DFT results

monoclinic Sc<sub>2</sub>GaAlS<sub>5</sub>O in Cm, No. 8 was studied in PBEsol, where its cell volume per atom equals 18.2 Å^3/atom.
Within PBE, WMoCSi in P3m1 (-2% biaxial strain in the (0001) plane) is found to have a cell volume per atom of 12.3 Å^3/atom.
orthorhombic TaNb<sub>5</sub>N<sub>6</sub> in Imm2, No. 44 ([001] axis strained uniaxially by -2%) was studied in r2SCAN, where its cell volume per atom equals 10.7 Å^3/atom.
rhombohedral arsenic triiodide (AsI<sub>3</sub>) in R-3, No. 148 (at 1.5 GPa) was studied in r2SCAN+D3(BJ), where its cell volume per atom equals 34.5 Å^3/atom. In the lab, AsI3 (R-3) at ambient pressure shows a volume of 40.19 Å³/atom (diffraction).
Within PBE, orthorhombic Si<sub>2</sub>NbTa<sub>2</sub>C<sub>5</sub> in Imm2, No. 44 is found to have a cell volume per atom of 10.3 Å^3/atom.
rhombohedral ordered Si<sub>0.5</sub>Ge<sub>0.25</sub>Sn<sub>0.25</sub> in R3m, No. 160 was studied in PBE, where its cell volume per atom equals 24.9 Å^3/atom.
cubic Au<sub>3</sub>Cd in Pm-3m, No. 221 (at 6 GPa) was studied in PET-OMAD-S (machine-learned potential), where its cell volume per atom equals 16.8 Å^3/atom. In the lab, Au3Cd (P4/mmm) at ambient pressure shows a volume of 17.46 Å³/atom (diffraction).
tetragonal sodium tantalate in P4/mbm, No. 127 was studied in LDA, where its cell volume per atom equals 11.5 Å^3/atom. Experiment gives NaTaO3 (Pnma) a volume of 12.54 Å³/atom (diffraction).
Within LDA, MnFe2Ni3 in P4/mmm (-0.5% biaxial strain in the (001) plane) is found to have a cell volume per atom of 10.1 Å^3/atom.
hexagonal ordered Sn<sub>0.5</sub>Ge<sub>0.5</sub> in P6<sub>3</sub>mc, No. 186 was studied in PET-OMAD-S (machine-learned potential), where its cell volume per atom equals 28.5 Å^3/atom.
Within LDA, InGaTe2 in P63mc is found to have a cell volume per atom of 31.2 Å^3/atom.
monoclinic zinc tungstate ([100] axis strained uniaxially by +1.5%) was studied in LDA, where its cell volume per atom equals 10.6 Å^3/atom. When unstrained ZnWO4 (P2/c) is measured, the volume is 11.07 Å³/atom (293 K, diffraction).
monoclinic CoZnO<sub>2</sub> in Cm, No. 8 ((001)-plane biaxial strain: -1.5%) was studied in PBEsol, where its cell volume per atom equals 11.2 Å^3/atom.
tetragonal YReSi in P4/nmm, No. 129 was studied in PBE, where its cell volume per atom equals 19.1 Å^3/atom.
Within PBE+U, tetragonal HgMnSbO<sub>4</sub> in P4<sub>3</sub>22, No. 95 is found to have a cell volume per atom of 14.5 Å^3/atom.
Within AM05, PtAg in P-6m2 (+2.25% uniaxial strain along [0001]) is found to have a cell volume per atom of 15.9 Å^3/atom.
Within MACE-MPA-0 (machine-learned potential), Au2In2SSe3 in C2 (remark: doubtful: it relaxed to a cell whose proportions differ from the given one's by over 8%) is found to have a cell volume per atom of 28.5 Å^3/atom.
Within PBEsol, monoclinic CuZr in Cm, No. 8 is found to have a cell volume per atom of 16.9 Å^3/atom.
Within SevenNet-0 (machine-learned potential), rhombohedral ordered Sn<sub>0.25</sub>Si<sub>0.25</sub>Ge<sub>0.5</sub> in R3m, No. 160 is found to have a cell volume per atom of 25.5 Å^3/atom.
Within LDA, monoclinic ZrSnHf<sub>2</sub>Si<sub>2</sub>O<sub>12</sub> in C2, No. 5 is found to have a cell volume per atom of 19.9 Å^3/atom.
KHgBr3 in R3c was studied in PBE, where its cell volume per atom equals 34.5 Å^3/atom.
SnGe4Te5 in Cm (-1.2% biaxial strain in the (001) plane) was studied in PET-OMat-S (machine-learned potential), where its cell volume per atom equals 29.3 Å^3/atom.
Within SevenNet-l3i5 (machine-learned potential), monoclinic ordered Hf<sub>0.25</sub>Zr<sub>0.25</sub>Ti<sub>0.5</sub>N in C2/m, No. 12 is found to have a cell volume per atom of 10.8 Å^3/atom.
Within MACE-MPA-0 (machine-learned potential), monoclinic ScCu<sub>4</sub>In<sub>3</sub>O<sub>8</sub> in C2/m, No. 12 is found to have a cell volume per atom of 14.1 Å^3/atom.
Within MACE-MPA-0 (machine-learned potential), monoclinic ordered Ge<sub>0.4</sub>Si<sub>0.6</sub>O<sub>2</sub> in C2, No. 5 ((001)-plane biaxial strain: -0.5%) is found to have a cell volume per atom of 21.8 Å^3/atom.
monoclinic ordered Zr<sub>0.25</sub>Ti<sub>0.75</sub>Si in Pm, No. 6 ([100] axis strained uniaxially by -3.6%) was studied in LDA, where its cell volume per atom equals 14.7 Å^3/atom.
tetragonal ordered Sn<sub>0.5</sub>Ge<sub>0.5</sub>Pb<sub>3</sub> in P-42m, No. 111 (at 6 GPa) was studied in PBEsol, where its cell volume per atom equals 33.2 Å^3/atom.
monoclinic ordered Al<sub>0.25</sub>Ga<sub>0.75</sub>N in Cm, No. 8 (ordered, space group Cm, 46% unlike pairs) was studied in PET-OMAD-S (machine-learned potential), where its cell volume per atom equals 11.2 Å^3/atom.
Within rev-vdW-DF2, monoclinic Sn<sub>3</sub>S<sub>2</sub>Se in C2/m, No. 12 ([001] axis strained uniaxially by +1%) is found to have a cell volume per atom of 25.2 Å^3/atom.
orthorhombic RuCoPtSi<sub>6</sub> in Imm2, No. 44 ((100)-plane biaxial strain: +0.5%) was studied in CHGNet 0.3.0 (machine-learned potential) (remark: doubtful: it relaxed to a cell whose proportions differ from the given one's by over 8%), where its cell volume per atom equals 14.5 Å^3/atom.
trigonal lanthanum lutetium oxide (LaLuO<sub>3</sub>) in P3m1, No. 156 ((0001)-plane biaxial strain: +0.75%) was studied in PBEsol, where its cell volume per atom equals 14.2 Å^3/atom.
Within PET-MAD-S 1.6 (machine-learned potential), monoclinic GeSiN<sub>2</sub>O in Cm, No. 8 ((100)-plane biaxial strain: -2.25%) is found to have a cell volume per atom of 12.4 Å^3/atom.